Pb₄C₃Ge (space group P-4m2), under 6 GPa pressure by PET-OMat-S (machine-learned potential) → volume per atom 21 Å^3/atom
ζ-Nb₂O₅, under uniaxial strain of -0.5% in the [100] direction by DFT-PBEsol → volume per atom 12 Å^3/atom; vs experiment: unstrained Nb2O5 (C2/c): volume 11.91 Å³/atom (diffraction)